Simulation summary

Calculations on the potassium chromium chloride K$_2$CrCl$_4$ in No. 123 (double counting: following, kelvin: 600) with PBEsol+DMFT at 600 K yield a share of the density of states projected onto magnetic ions at the poorer gap edge in dynamical mean-field theory (0 if there is no gap or a wide band sets it) of 71 % and a DMFT lasting moment m averaged over the Cr sites of 4.0 μB.
Calculations on the silver nickel vanadium sulfide Ag$_2$NiVS$_4$ in No. 112 with DFT-r2SCAN yield a net magnetization of 0.1 Bohr magnetons per atom.
With DFT-PBE, we obtain for triclinic B2Co2Er in #2 a G of 78.4 GPa and a tensile modulus of 204 GPa.
In the lab, PSU (P4/nmm) shows a volume of 19.34 Å³/atom (diffraction). With DFT (LDA), we obtain for PSU in No. 129 an average volume per atom of 17 Å^3/atom.
Calculations on NaBa intermetallic in No. 63 with DFT-PBE yield a net magnetization of 0.0 Bohr magnetons per atom.
Calculations on the nickel beryllium silicide Ni$_2$BeSi in No. 4 with DFT-PBE yield a net magnetization of 0.0 Bohr magnetons per atom.
With HSE06+D3, we obtain for BrCuHgSe in No. 51 a calculated E$_{gap}$ of 2.0 eV.
Calculations on AlB$_2$Mn$_2$ MAB phase with DFT-PBE yield a net magnetization of 0.0 Bohr magnetons per atom.
Calculations on Be$_3$K$_2$O$_3$S in No. 150 with r2SCAN+rVV10 yield an enthalpy of formation of -2.2 eV/atom.
With DFT-r2SCAN, we obtain for BLi$_2$O$_3$Tl in No. 12 a net magnetization of 0.0 Bohr magnetons per atom.
In the lab, IKO3 (P1) shows a formation enthalpy of -508.4 kJ/mol (298 K). Calculations on rhombohedral IKO$_3$ with the RPA on formation and cohesion (on PBEsol's orbitals) yield a RPA-calculated E$_{form}$ of -0.97 eV/atom and a RPA atomization energy per atom of 2.78 eV/atom.
Calculations on Bi$_2$BrLuO$_4$ in No. 123 with an optimally tuned hybrid (PBE-based) yield a tuned percentage of short-range HF exchange of 37.1 % and a spread of the Wannier function used for tuning of 2.19 Å².
Experiment gives CuS0.5O2.5 (alloy, C2/m) a saturation moment per atom of 0.0575 μB (along b, 1.5 K, neutron diffraction). With DFT-r2SCAN, we obtain for Cu2O(SO4) in Fddd a net magnetization of 0.0 Bohr magnetons per atom.
Calculations on U4Os7Ge6 in Im-3m with DFT-r2SCAN yield a calculated E$_{gap}$ of 0.0 eV.
With DFT-r2SCAN, we obtain for the strontium europium platinum phosphide SrEuPt$_2$P$_2$ in No. 164 a bulk modulus K of 98 GPa.
As measured, Li2CdGeSe4 (orthorhombic) has a band gap of 2.5 eV. Calculations on Li2CdGeSe4 in I-4 with DD-r2SCANH with spin-orbit coupling yield a calculated E$_{gap}$ of 3.3 eV.